Formula, Space group, measured, Functional, Volume [Å³/atom]
tetragonal Sc₂OsB₂, P4/mbm, -, DFT-r2SCAN, 12.8
LiLuTe2, P-3m1, -, r2SCAN+rVV10, 27.4
orthorhombic Rb₂HfS₃, Cmc2₁, -, DFT-PBE, 31.7
EuH2, Pnma, volume = 14.20 Å³/atom (diffraction), DFT-PBE, 13.3